According to GW (G0W0@PBE), rock salt PbS has a calculated E_g^dir of 0.708 eV. Measurements on it find a smallest direct gap of 0.41 eV (rocksalt, 300 K).
At the HSE06@PBE level, wurtzite ZnS (pressure: 2.5 GPa) shows a calculated E_g^dir of 3.621 eV. In the lab, ZnS (2H, P63mc) at ambient pressure shows a band gap of 3.91 eV (2 K, gap at Gamma).
At the HSE06@PBE level, In2AlN3 (P-3m1) shows a calculated E_g^dir of 2.196 eV.
According to DFT-PBEsol, w-AlN (uniaxial [1-100] strain of -1.2%) has a calculated E_g^dir of 4.158 eV. When unstrained AlN (wurtzite, P63mc) is measured, the band gap is 6.2 eV (300 K, direct).
At the HSEsol level, HfSnC₂ (No. 115) shows a calculated E_g^dir of 1.914 eV.
According to DFT-PBEsol, zinc blende ZnSe (No. 216) (uniaxial [001] strain of -1.6%) has a calculated E_g^dir of 1.202 eV. Experimentally, unstrained ZnSe (F-43m) has a band gap of 2.7 eV (bulk).
At the DFT-r2SCAN level, AgCuS (No. 63) shows a calculated E_g^dir of 0.469 eV. Experiment gives AgCuS (room-temperature orthorhombic (beta), Cmc21) a band gap of 0.9 eV (optical diffuse reflectance).
At the DFT-PBEsol level, zinc blende CdTe (pressure: 2 GPa) shows a calculated E_g^dir of 0.772 eV. In the lab, CdTe (F-43m) at ambient pressure shows a band gap of 1.44 eV.
According to DFT-PBEsol, zinc blende BP (No. 216) (pressure: 5 GPa) has a calculated E_g^dir of 3.418 eV. In experiments on BP (F-43m), the smallest direct gap is 4.25 eV (film, photo- and electroreflectance).
According to GW (G0W0@LDA), Na₂Te (No. 225) has a calculated E_g^dir of 3.338 eV.
At the SCAN level, zinc blende AlP (No. 216) shows a calculated E_g^dir of 3.936 eV. Measurements on it find a smallest direct gap of 3.62 eV (zincblende, 298 K).
According to HSE06@PBE, Ga2AlAs3 (I-4m2) has a calculated E_g^dir of 1.611 eV.
According to GW (G0W0@PBEsol), zinc blende CdS has a calculated E_g^dir of 1.898 eV. When it is measured, the band gap is 2.42 eV (sphalerite, 298 K).
At the DFT-PBEsol level, TiSi₂C₃ (No. 119) (+0.5% (001) biaxial strain) shows a calculated E_g^dir of 0.758 eV.
At the DFT-PBE level, AlBN₂ (No. 115) shows a calculated E_g^dir of 3.062 eV.
At the DFT-PBEsol level, α-cristobalite SiO2 (P41212) shows a calculated E_g^dir of 5.551 eV. Experimentally, SiO2 (P42/mnm) has an optical gap of 8.75 eV (single crystal, 290 K, optical absorption threshold).
At the DFT-PBEsol level, rock salt CaTe shows a calculated E_g^dir of 2.516 eV.
At the PBEsol0 level, B1 PbTe (+1.5% (001) biaxial strain) shows a calculated E_g^dir of 1.584 eV. Measurements on unstrained PbTe (rocksalt, Fm-3m) find a smallest direct gap of 0.32 eV (300 K).
According to GW (G0W0@PBE), AgAlS2 (P3m1) has a calculated E_g^dir of 2.915 eV. In experiments on AgAlS2 (chalcopyrite, I-42d), the band gap is 3.13 eV.
At the SCAN level, InAlP₂ (No. 156) (-1.5% (0001) biaxial strain) shows a calculated E_g^dir of 2.010 eV. In experiments on Al0.5In0.5P (alloy, F-43m), the smallest direct gap is 2.61 eV (film, 6e+17 carriers per cm³, p-type cladding layer in laser structure, photoreflectance).
According to DFT-PBEsol, rock-salt SrS (Fm-3m) has a calculated E_g^dir of 2.805 eV. Experimentally, it has a smallest direct gap of 4.83 eV (NaCl structure, 2 K, at X).
At the DFT-HSE06 level, rock salt BaS (+2.4% (001) biaxial strain) shows a calculated E_g^dir of 3.313 eV. As measured, unstrained BaS (NaCl type, Fm-3m) has a smallest direct gap of 3.94 eV (single crystal, 2 K, direct gap at X point).
At the PBE+D3 level, AlBP₂ (No. 115) (+2% axial strain along [100] at fixed cross-section) shows a calculated E_g^dir of 0.596 eV.
According to DFT-HSE06, Cs₂SeCl₆ (No. 225) has a calculated E_g^dir of 3.585 eV.
According to r2SCAN+SOC, rock salt SnTe (No. 225) (pressure: 1.5 GPa) has a calculated E_g^dir of 0.194 eV. As measured, SnTe (Fm-3m) at ambient pressure has a band gap of 0.18 eV.
At the DFT-PBEsol level, GeSiC2 (P-4m2) (-2% biaxial strain in the (100) plane) shows a calculated E_g^dir of 1.538 eV.
According to r2SCAN+rVV10, GaBNAs (No. 187) (+1% (0001) biaxial strain) has a calculated E_g^dir of 0.484 eV.
According to GW (G0W0@LDA), CaGaSiH (No. 156) has a calculated E_g^dir of 1.793 eV.
According to WC, CaCd₂P₂ (No. 164) has a calculated E_g^dir of 0.844 eV. When it is measured, the band gap is 1.58 eV (powder, photoluminescence).
According to HSE06@PBE, cubic perovskite CsMgF₃ has a calculated E_g^dir of 9.108 eV.
At the HSE06@PBE level, SrGaSnH (No. 156) (+4.5% axial strain along [0001] at fixed cross-section) shows a calculated E_g^dir of 1.020 eV.
At the DFT-PBEsol level, rutile SnO₂ (No. 136) (+0.75% (001) biaxial strain) shows a calculated E_g^dir of 0.853 eV. Experimentally, unstrained SnO2 (P42/mnm) has a band gap of 3.59 eV.